First-principles data

Task: estimate the PBE+U result for Ni2VTeO6 (R3).
Answer: formation energy -1.61 eV atom⁻¹

Q: What does DFT-PBE give for RuFe₂Pd (P4/mmm, no. 123) (at 4 GPa) (remark: doubtful)?
A: The density of states within about 0.4 eV of the Fermi energy is 1.254 states/eV per atom and the largest on-site spin moment is 2.781 Bohr magnetons.

Q: What does PBE0@PBE give for a two-dimensional (2D) nanosheet of GeSb₂Se₄?
A: The calculated smallest direct gap is 1.223 eV.

Q: What does PET-MAD-S 1.6 (machine-learned potential) give for Y₃GaC (Pm3̄m, no. 221)?
A: The formation energy is -0.65 eV atom⁻¹.

Task: estimate the DFT-PBE result for Nb₂O₅ (Pmm2, no. 25) (+3% biaxial strain in the (001) plane).
Answer: electron band mass 0.56 m0
In the lab, Nb2O5 (α) shows an electron mass of 4 m_e (oxygen-deficient, n-type, Seebeck effect).

Task: estimate the DFT-PBEsol result for HfSnO4 (R-3m) (at 8 GPa).
Answer: volume per atom 10.4 Å3/atom

Q: What does DFT-r2SCAN give for Ca₂LiGe (F4̄3m, no. 216)?
A: The volume per atom is 23.8 Å3/atom.

Q: What does r²SCAN+D3(BJ) give for KLiTe (P4/nmm, no. 129)?
A: The volume per atom is 29.2 Å3/atom.
In experiments on it, the volume is 30.12 Å³/atom (diffraction).